DFT results

rhombohedral PbCdSeTe (R3m, no. 160), +1.6% [0001] uniaxial strain by DFT-r2SCAN (remark: without LO-TO splitting) => highest phonon wavenumber at q = 0 (without LO–TO splitting) 133 1/cm
C15 Laves phase BaPd2 (Fd-3m, no. 227) by DFT-PBE (remark: without LO-TO splitting) => highest phonon wavenumber at q = 0 (without LO–TO splitting) 175 1/cm
rock-salt InN, +0.75% [001] uniaxial strain by MACE-MPA-0 (machine-learned potential) (remark: without LO-TO splitting) => highest phonon wavenumber at q = 0 (without LO–TO splitting) 222 1/cm [measured: InN (F-43m): highest zone-centre phonon 457 cm⁻¹ (film, Raman scattering)]
GaAlNAs (P3m1) by DFT-PBE (remark: doubtful: differences from other cells or methods may come from unequal k-meshes, smearings or other settings; without LO-TO splitting) => highest phonon wavenumber at q = 0 (without LO–TO splitting) 646 1/cm
ZrBeSi (P63/mmc), +1.5% biaxial strain in the (10-10) plane, other dimensions held by DFT-r2SCAN (remark: without LO-TO splitting) => highest phonon wavenumber at q = 0 (without LO–TO splitting) 661 1/cm
cubic SrHfO3 (Pm-3m) by DFT-PBE (remark: without LO-TO splitting) => highest phonon wavenumber at q = 0 (without LO–TO splitting) 567 1/cm
wurtzite GaAs (P63mc, no. 186), (10-10)-plane biaxial strain: +2%, cell clamped out of plane by PBEsol+D3 (remark: without LO-TO splitting) => highest phonon wavenumber at q = 0 (without LO–TO splitting) 262 1/cm [measured: GaAs (P63mc): highest zone-centre phonon 267 cm⁻¹ (nanostructure, Raman scattering at room temperature)]
hexagonal CrHI (P63/mmc, no. 194) by SevenNet-0 (machine-learned potential) (remark: without LO-TO splitting) => highest phonon wavenumber at q = 0 (without LO–TO splitting) 2548 1/cm
monoclinic HfPtS4 (hafnium platinum sulfide) (P2/m, no. 10), biaxially strained by +2.4% in the (100) plane by PBE+D3(BJ) (remark: without LO-TO splitting) => highest phonon wavenumber at q = 0 (without LO–TO splitting) 337 1/cm
trigonal NbMoN2 (niobium molybdenum nitride) (P-3m1, no. 164) by DFT-r2SCAN (remark: without LO-TO splitting) => highest phonon wavenumber at q = 0 (without LO–TO splitting) 575 1/cm
ScAl3C3 (P63/mmc), +0.75% biaxial strain in the (0001) plane by DFT-PBEsol (remark: without LO-TO splitting) => highest phonon wavenumber at q = 0 (without LO–TO splitting) 785 1/cm
trigonal Cu2ZnSnO4 (copper zinc tin oxide) (P-3m1, no. 164) by MACE-MPA-0 (machine-learned potential) (remark: without LO-TO splitting) => highest phonon wavenumber at q = 0 (without LO–TO splitting) 658 1/cm
TaNbC2 (P4/mmm) by DFT-PBE (remark: without LO-TO splitting) => highest phonon wavenumber at q = 0 (without LO–TO splitting) 593 1/cm
cubic Hg2CuSn intermetallic (Fm-3m, no. 225) by PET-OMat-S (machine-learned potential) (remark: without LO-TO splitting) => highest phonon wavenumber at q = 0 (without LO–TO splitting) 75 1/cm
cubic ordered AlSb0.75As0.25 (P-43m, no. 215) by PET-MAD-S 1.6 (machine-learned potential) (remark: without LO-TO splitting) => highest phonon wavenumber at q = 0 (without LO–TO splitting) 348 1/cm
Sb2SeTe2, sheet, -0.5% biaxial strain in its plane by DFT-PBE (remark: without LO-TO splitting) => highest phonon wavenumber at q = 0 (without LO–TO splitting) 180 1/cm
graphite (C) (P63/mmc), +3.38% shear strain between [1-100] and [11-20] by GFN1-xTB (tight binding) (remark: without LO-TO splitting) => highest phonon wavenumber at q = 0 (without LO–TO splitting) 1516 1/cm [measured: unstrained C (hexagonal graphite, P63/mmc): highest zone-centre phonon 1588 cm⁻¹ (infrared spectroscopy)]
Al2PSb (P3m1), -0.5% uniaxial strain along [11-20] by DFT-PBEsol (remark: without LO-TO splitting) => highest phonon wavenumber at q = 0 (without LO–TO splitting) 412 1/cm
monoclinic HfTi3Si3Ge (Pm, no. 6) by PET-OMAD-S (machine-learned potential) (remark: without LO-TO splitting) => highest phonon wavenumber at q = 0 (without LO–TO splitting) 438 1/cm
trigonal InAl2BP4 (P3m1, no. 156) by DFT-PBEsol (remark: without LO-TO splitting) => highest phonon wavenumber at q = 0 (without LO–TO splitting) 676 1/cm
hexagonal TiS2 (titanium sulfide) (P63/mmc, no. 194) by DFT (LDA) (remark: without LO-TO splitting) => highest phonon wavenumber at q = 0 (without LO–TO splitting) 397 1/cm
tetragonal Cu3Au5 intermetallic (I4/mmm, no. 139) by EAM (force field) (remark: without LO-TO splitting) => highest phonon wavenumber at q = 0 (without LO–TO splitting) 196 1/cm
cubic ordered Al0.25Ga0.75Bi (P-43m, no. 215) by DFT-PBEsol (remark: without LO-TO splitting) => highest phonon wavenumber at q = 0 (without LO–TO splitting) 275 1/cm
ZrS2 (zirconium sulfide), two-dimensional structure, biaxial strain ε∥ = -2% by DFT-PBE (remark: without LO-TO splitting) => highest phonon wavenumber at q = 0 (without LO–TO splitting) 349 1/cm